Calculated properties

formula	symmetry	case	method	remark	valence band maximum below the vacuum level [eV]	experiment
(1 1 2) triclinic Ag2CuAsO4 surface	P1	top layer a half-occupied layer of O, then Ag2As, from the bulk band edges	DFT-r2SCAN	-	5.26	-
(0 1 0) orthorhombic Sr2YGaTe5 surface	Cmc21	top layer a half-occupied layer of Te, then Te, from the bulk band edges	r2SCAN+rVV10	-	5.78	-
(0001) rhombohedral ScSiSe3 surface	R-3	top layer 3 Se, then Si, from the bulk band edges	r2SCAN+rVV10	-	6.38	-
(11-20) rhombohedral Ca10Al6Ge9 surface	R-3m	top layer Ca, then Ge, from the bulk band edges	DFT-HSE06	-	3.50	-
triclinic SbO(SO4)	P-1	(1 0 0) slab, top layer O, then S, O, 2 O and O, from the bulk band edges	DFT-HSE06	-	8.92	-
(0 0 1) triclinic Ca4TiN4 surface	P-1	top layer Ca, then CaN, from the bulk band edges	DFT-HSE06	-	2.57	-
(1 0 1) tetragonal Ga2SnTe surface	I-42d	top layer a half-occupied layer of Ga, then Te, from the bulk band edges	DFT-HSE06	-	4.67	-
(1 0 1) Ruddlesden-Popper K3Zn2F7 surface	-	top layer a half-occupied layer of K, then F, K and F, from the bulk band edges	DFT-HSE06	-	7.14	-
(1 1 0) tetragonal SrRh2F11 surface	I4/mcm	top layer 4 F, then Rh2F3 (out of Rh2F4) and 4 F, from the bulk band edges	DFT-HSE06	-	9.12	-
(1 1 -1) monoclinic CsGaTe2 surface	C2/c	top layer Cs, then Te and Cs2Te2, from the bulk band edges	DFT-HSE06	-	4.87	-
(0 1 -1) triclinic C30H26Cu3N4O10 surface	P-1	top layer H (out of CH), then H (out of CH2), a half-occupied layer of H, C, C (out of CH) and 2 H, from the bulk band edges	DFT-HSE06	-	5.25	-
(0 1 0) orthorhombic Ni2SiO4 surface	Pnma	top layer a half-occupied layer of Ni, then O, from the bulk band edges	r2SCAN+U	-	6.84	-
Mg3CdTe4	P-4m2	(001) surface, ending in half a plane of Cd over Te, from the bulk band edges	DFT-HSE06	-	6.01	-
(10-10) trigonal SrCu2GeS4 surface	P3221	top layer a half-occupied layer of S, then S and Cu, from the bulk band edges	DFT-HSE06	-	5.63	-
(1 0 1) triclinic C3H12NNaO8P2 surface	P-1	top layer 2 H (out of H2O), then O, Na, H2O, H, O (out of H2O) and H, from the bulk band edges	r2SCAN+rVV10	-	5.90	-
(1 1 0) monoclinic Ag2CdGeTeSe3 surface	Cm	top layer a half-occupied layer of Cd, then Se, from the bulk band edges	DFT-HSE06	-	5.75	-
BaYAuTeSe2	Cmcm	(130) surface, ending in Au over Ba, from the bulk band edges	DFT-HSE06	-	4.04	-
(0001) rhombohedral Ta2Mo2O11 surface	R-3m	top layer O, then Mo, from the bulk band edges	r2SCAN+rVV10	-	9.01	-
(10-11) rhombohedral Ti2FeNiSb2 surface	R3m	top layer Sb, then Ti and Ni, from the bulk band edges	DFT-HSE06	-	5.21	-
(1 0 0) monoclinic Tm2OS2 surface	P21/c	top layer S, then Tm, from the bulk band edges	DFT-r2SCAN	4f levels left out	5.39	-
(10-11) hexagonal YAl3C3 surface	P63/mmc	top layer a half-occupied layer of Y, then AlC, from the bulk band edges	DFT-HSE06	-	3.85	-
CsSnI3	P4/mbm	(001) surface, ending in half a plane of SnI2 over CsI, from the bulk band edges	r2SCAN+rVV10	-	4.31	CsSnI3 (Pnma): ionisation energy 5.63 eV (powder, He I UPS after Ar sputtering)
(1 0 0) orthorhombic Ba3Sb2O surface	Pbam	top layer Ba, then Sb, from the bulk band edges	r2SCAN+rVV10	-	2.51	-
(1 1 1) tetragonal AlZrSbO6 surface	P42nm	top layer O, then Sb, from the bulk band edges	DFT-r2SCAN	-	7.07	-
(0 0 1) triclinic AgTa2F12 surface	P-1	top layer F, then F and TaF, from the bulk band edges	r2SCAN+rVV10	-	9.40	-
(1 1 0) monoclinic Na2Si2O5 surface	P21/c	top layer O, then Na2O3, from the bulk band edges	DFT-HSE06	-	8.03	-
α-Ca(BH4)2	Fddd	(011) surface, ending in B over 3 H, from the bulk band edges	DFT-r2SCAN	-	8.37	-
(1 0 1) monoclinic Mg4ZnO5 surface	C2/m	top layer Mg4ZnO5, then Mg4ZnO5, from the bulk band edges	DFT-HSE06	-	5.97	-
(1 0 1) tetragonal MgGa2SnAs4 surface	I-42m	top layer a half-occupied layer of Mg, then As, from the bulk band edges	DFT-HSE06	-	4.97	-
(0 0 1) orthorhombic TlAgSe surface	Pnma	top layer Tl, then Se, from the bulk band edges	DFT-HSE06	-	4.42	-
PtSi3P2	P1	(20-3) surface, ending in PtSi2P over SiP, from the bulk band edges	DFT-HSE06	-	5.31	-
Dy4B4O11F2	C2/c	(100) surface, ending in O over B2O, from the bulk band edges	DFT-HSE06	4f levels left out	8.37	-